Calculated properties

At the DFT-PBEsol level, Nb3ZrN4 (space group P-6m2) shows a stiffness matrix element C33 of 650.6 GPa, a stiffness matrix element C44 of 179.6 GPa, a ν_H of 0.244, an aggregate compressional wave velocity V_P of 8.413 km s⁻¹, a transverse sound velocity v_t of the polycrystalline aggregate of 4.897 km s⁻¹ and a Debye temperature from elastic constants of 733.4 K. At the DFT-r2SCAN level, hexagonal TiNb₂N₃ (space group P6̄m2, no. 187) shows a stiffness matrix element C33 of 795.1 GPa, a stiffness matrix element C44 of 156.5 GPa, a ħω_p (directional average) of 2.710 eV, an ab-plane unscreened plasma frequency of 3.163 eV, a Drude ħω_p (c-axis component) of 1.424 eV and an orientation-averaged ρλ product of 21.05 10⁻¹⁶ Ω m². At the DFT-PBEsol level, tetragonal YNi₂B₂C (space group I4/mmm, no. 139) shows a stiffness matrix element C33 of 283.6 GPa, a stiffness matrix element C44 of 63.71 GPa, a ν_H of 0.325, an aggregate compressional wave velocity V_P of 6.954 km s⁻¹, a transverse sound velocity v_t of the polycrystalline aggregate of 3.539 km s⁻¹ and a Debye temperature from elastic constants of 538.3 K. In experiments on it, the C33 is 261 GPa (single crystal, 300 K, resonant ultrasound spectroscopy), the C44 is 67 GPa (300 K, time of flight) and the Debye temperature is 490 K (calorimetric, specific heat). According to DFT-PBEsol, trigonal Hf₂TiN₃ (space group P3̄m1, no. 164) has a stiffness matrix element C33 of 472.1 GPa, a stiffness matrix element C44 of 212.8 GPa, a ν_H of 0.240, an aggregate compressional wave velocity V_P of 6.730 km s⁻¹, a transverse sound velocity v_t of the polycrystalline aggregate of 3.935 km s⁻¹ and a Debye temperature from elastic constants of 589.6 K. According to DFT-r2SCAN, IrPtNiAl3 (space group P4mm) has a stiffness matrix element C33 of 237.7 GPa, a stiffness matrix element C44 of 119.6 GPa, a ν_H of 0.331, an aggregate compressional wave velocity V_P of 5.338 km s⁻¹, a transverse sound velocity v_t of the polycrystalline aggregate of 2.683 km s⁻¹ and a Debye temperature from elastic constants of 379.1 K. According to DFT-PBEsol, rhombohedral NaHF₂ (space group R3̄m, no. 166) has a stiffness matrix element C33 of 98.81 GPa, a stiffness matrix element C44 of 5.85 GPa, a ν_H of 0.361, an aggregate compressional wave velocity V_P of 4.768 km s⁻¹, a transverse sound velocity v_t of the polycrystalline aggregate of 2.226 km s⁻¹ and a Debye temperature from elastic constants of 326.7 K. At the DFT-PBEsol level, hexagonal TiWAlC (space group P6̄m2, no. 187) shows a stiffness matrix element C33 of 321.0 GPa, a stiffness matrix element C44 of 138.3 GPa, a ν_H of 0.223, an aggregate compressional wave velocity V_P of 6.474 km s⁻¹, a transverse sound velocity v_t of the polycrystalline aggregate of 3.865 km s⁻¹ and a Debye temperature from elastic constants of 538.9 K. At the DFT-PBEsol level, trigonal MgZnO₂ (space group P3m1, no. 156) (+1.5% biaxial strain in the (0001) plane) shows a stiffness matrix element C33 of 133.2 GPa, a stiffness matrix element C44 of 48.11 GPa, an E_strained − E_unstrained of 2.777 meV/atom, an average in-plane normal stress (+ tensile, − compressive) of 2.675 GPa, a ν_H of 0.349 and an aggregate compressional wave velocity V_P of 6.471 km s⁻¹. According to DFT-PBE, NiAs-type NiTe has a stiffness matrix element C33 of 144.9 GPa, a stiffness matrix element C44 of 33.05 GPa, a ν_H of 0.338, an aggregate compressional wave velocity V_P of 4.289 km s⁻¹, a transverse sound velocity v_t of the polycrystalline aggregate of 2.124 km s⁻¹ and a Debye temperature from elastic constants of 266.0 K. At the DFT-PBE level, rhombohedral CuInS₂ (space group R3̄m, no. 166) shows a stiffness matrix element C33 of 199.5 GPa, a stiffness matrix element C44 of 4.55 GPa and a ν_H of 0.392. At the DFT-PBEsol level, rutile ZnF₂ (space group P4₂/mnm, no. 136) shows a stiffness matrix element C33 of 199.3 GPa, a stiffness matrix element C44 of 34.64 GPa and a ν_H of 0.358. Experimentally, ZnF2 (P42/mnm) has a C33 of 192.2 GPa, a C44 of 39.5 GPa and a Poisson's ratio of 0.341 (rutile, 298 K, Hill average of single-crystal constants, ultrasonic pulse). At the DFT (LDA) level, AlB2-type HfB₂ (space group P6/mmm, no. 191) shows a stiffness matrix element C33 of 497.0 GPa, a stiffness matrix element C44 of 288.6 GPa, a ν_H of 0.140, an aggregate compressional wave velocity V_P of 7.368 km s⁻¹, a transverse sound velocity v_t of the polycrystalline aggregate of 4.768 km s⁻¹ and a Debye temperature from elastic constants of 734.0 K. Experimentally, HfB2 (P6/mmm) has a Poisson's ratio of 0.12 (AlB2 type) and a Debye temperature of 550 K. At the DFT-PBEsol level, zircon-type LuVO4 (space group I41/amd) shows a stiffness matrix element C33 of 317.1 GPa, a stiffness matrix element C44 of 46.51 GPa, a ν_H of 0.334, an aggregate compressional wave velocity V_P of 5.905 km s⁻¹, a transverse sound velocity v_t of the polycrystalline aggregate of 2.947 km s⁻¹ and a Debye temperature from elastic constants of 421.9 K. At the DFT (LDA) level, trigonal ScGaAlN₃ (space group P3m1, no. 156) (on the lattice of ScInAlN3) shows a stiffness matrix element C33 of 418.2 GPa, a stiffness matrix element C44 of 81.15 GPa, a ν_H of 0.242, an aggregate compressional wave velocity V_P of 7.800 km s⁻¹, a transverse sound velocity v_t of the polycrystalline aggregate of 4.550 km s⁻¹ and a Debye temperature from elastic constants of 688.6 K. At the DFT-PBEsol level, zircon-type LaVO₄ shows a stiffness matrix element C33 of 296.9 GPa, a stiffness matrix element C44 of 34.36 GPa, a ν_H of 0.364, an aggregate compressional wave velocity V_P of 5.886 km s⁻¹, a transverse sound velocity v_t of the polycrystalline aggregate of 2.721 km s⁻¹ and a Debye temperature from elastic constants of 370.6 K. At the DFT-PBEsol level, tetragonal Co₂ZrSi₂ (space group I4/mmm, no. 139) shows a stiffness matrix element C33 of 347.3 GPa, a stiffness matrix element C44 of 123.5 GPa, a ν_H of 0.254, an aggregate compressional wave velocity V_P of 7.303 km s⁻¹, a transverse sound velocity v_t of the polycrystalline aggregate of 4.194 km s⁻¹ and a Debye temperature from elastic constants of 587.5 K. According to DFT-PBEsol, CaPd2Ge2 (space group I4/mmm) has a stiffness matrix element C33 of 152.7 GPa, a stiffness matrix element C44 of 34.45 GPa, a ν_H of 0.363, an aggregate compressional wave velocity V_P of 4.390 km s⁻¹, a transverse sound velocity v_t of the polycrystalline aggregate of 2.033 km s⁻¹ and a Debye temperature from elastic constants of 258.3 K. Experiment gives it a Debye temperature of 259 K (ThCr2Si2-type tetragonal, single crystal, calorimetric, low-temperature heat capacity). At the DFT-PBEsol level, rutile GeO₂ (space group P4₂/mnm, no. 136) shows a stiffness matrix element C33 of 534.7 GPa, a stiffness matrix element C44 of 141.1 GPa, a ν_H of 0.260, an aggregate compressional wave velocity V_P of 8.114 km s⁻¹, a transverse sound velocity v_t of the polycrystalline aggregate of 4.625 km s⁻¹ and a Debye temperature from elastic constants of 724.2 K. Measurements on GeO2 (P42/mnm) find a C33 of 599.4 GPa (rutile structure, 298 K), a C44 of 161.5 GPa (rutile structure, 298 K), a Poisson's ratio of 0.256 (rutile, 293 K, Hill average of single-crystal elastic constants, ultrasonic pulse), a longitudinal speed of sound of 8.56 km/s (rutile, 298 K), a transverse speed of sound of 4.902 km/s (rutile, 293 K, Hill average of single-crystal elastic constants, ultrasonic pulse) and a Debye temperature of 773.3 K (rutile, 293 K, from elastic constants, Hill average of single-crystal elastic constants, ultrasonic pulse). According to DFT-PBEsol, rhombohedral MgGeN₂ (space group R3̄m, no. 166) (+1.6% uniaxial strain along [0001]) has a stiffness matrix element C33 of 417.6 GPa, a stiffness matrix element C44 of 118.4 GPa, an E_strained − E_unstrained of 3.013 meV/atom, a uniaxial tensile stress (negative in compression) of 6.633 GPa, a ν_H of 0.190 and an aggregate compressional wave velocity V_P of 8.403 km s⁻¹. At the DFT-PBEsol level, wurtzite ZnSe shows a stiffness matrix element C33 of 124.3 GPa, a stiffness matrix element C44 of 23.33 GPa, a ν_H of 0.312, an aggregate compressional wave velocity V_P of 4.390 km s⁻¹, a transverse sound velocity v_t of the polycrystalline aggregate of 2.293 km s⁻¹ and a Debye temperature from elastic constants of 270.9 K. In the lab, ZnSe (F-43m) shows a Poisson's ratio of 0.28 (polycrystal, CVD), a longitudinal speed of sound of 4.37 km/s, a transverse speed of sound of 2.46 km/s and a Debye temperature of 276 K (calorimetric, T→0 limit from published cryogenic heat capacities). At the DFT (LDA) level, AlN shows a stiffness matrix element C33 of 373.2 GPa, a stiffness matrix element C44 of 114.8 GPa, a ν_H of 0.255, an empirical Vickers hardness estimate of 18.69 GPa, an aggregate compressional wave velocity V_P of 10.65 km s⁻¹ and a transverse sound velocity v_t of the polycrystalline aggregate of 6.106 km s⁻¹. Experiment gives it a C33 of 395 GPa (wurtzite), a C44 of 118 GPa (hexagonal, single crystal, 298 K), a Poisson's ratio of 0.238 (ceramic), a Knoop hardness of 1200 kgf/mm², or 11.77 GPa (wurtzite, 300 K), a longitudinal speed of sound of 10127 m/s (wurtzite) and a transverse speed of sound of 6.27 km/s (ceramic, hot pressed, 1% porosity). According to DFT-PBEsol, tetragonal NiAgIr₂ (space group P4/mmm, no. 123) has a stiffness matrix element C33 of 305.6 GPa, a stiffness matrix element C44 of 121.0 GPa, a ħω_p (directional average) of 6.750 eV, an ab-plane unscreened plasma frequency of 7.177 eV, a Drude ħω_p (c-axis component) of 5.803 eV and an orientation-averaged ρλ product of 5.283 10⁻¹⁶ Ω m². According to DFT-PBEsol, trigonal Hf₂ZrCN₂ (space group P3̄m1, no. 164) has a stiffness matrix element C33 of 467.2 GPa, a stiffness matrix element C44 of 202.4 GPa, a ħω_p (directional average) of 7.313 eV, an ab-plane unscreened plasma frequency of 7.434 eV, a Drude ħω_p (c-axis component) of 7.064 eV and an orientation-averaged ρλ product of 8.750 10⁻¹⁶ Ω m². At the DFT-PBEsol level, V3S2 (space group R32) shows a stiffness matrix element C33 of 300.2 GPa, a stiffness matrix element C44 of 58.54 GPa, a ν_H of 0.381, an aggregate compressional wave velocity V_P of 6.566 km s⁻¹, a transverse sound velocity v_t of the polycrystalline aggregate of 2.880 km s⁻¹ and a Debye temperature from elastic constants of 403.2 K.